DFT results

PET-OMat-S+D3(BJ) (machine-learned potential) gives AgHSe (Aem2) a formation energy of 0.01 eV per atom.

HSE06+D3 gives CdI2-type NiO<sub>2</sub> ([1-100] axis strained uniaxially by +1.6%) a calculated smallest direct gap of 2.744 eV, an energy relative to the unstrained cell of 2.888 meV/atom and a uniaxial stress, positive in tension of 5.836 GPa.

HSE06+BSE predicts that AlNbO<sub>4</sub> (P2/c) has a binding energy of the lowest direct exciton of 0.709 eV, an energy of the lowest bright exciton of 4.288 eV and a refractive index at 589 nm with excitons of 2.295.

EAM (force field) predicts that Co5Al (Cmmm) has a bulk modulus of 143 GPa.

Measurements on YO2 (P21/c) find a volume of 17.16 Å³/atom (diffraction). MACE-MPA-0 (machine-learned potential) predicts that YO2 (C2/m) has a volume of 13.3 Å³ per atom.

rVV10 predicts that Al<sub>3</sub>GaTeSe<sub>2</sub>S (Pm) (remark: doubtful) has a mean electron effective mass of 0.40 electron masses.

SevenNet-l3i5 (machine-learned potential) gives YAgNiB<sub>2</sub>C (I-4m2) a formation energy of -0.22 eV per atom.

LDA predicts that NbAu<sub>2</sub> (P6/mmm) (remark: without LO-TO splitting) has a highest zone-center phonon frequency of 191 cm⁻¹.

PBEsol predicts that Sr<sub>2</sub>Si<sub>3</sub>Al<sub>5</sub> (P-4m2) (remark: doubtful) has a density of states within about 0.2 eV of the Fermi level of 0.426 states/eV per atom.

PET-OMat-S (machine-learned potential) predicts that Zr6GaZn (P-6m2) has a formation energy of -0.20 eV per atom.

MACE-MPA-0 (machine-learned potential) predicts that LiVI<sub>3</sub> (P6<sub>3</sub>/mmc) (remark: not the ground state) has a formation energy of -0.63 eV per atom.

HSE12s gives AlNi2Cu3 (P6/mmm) a volume of 12.8 Å³ per atom.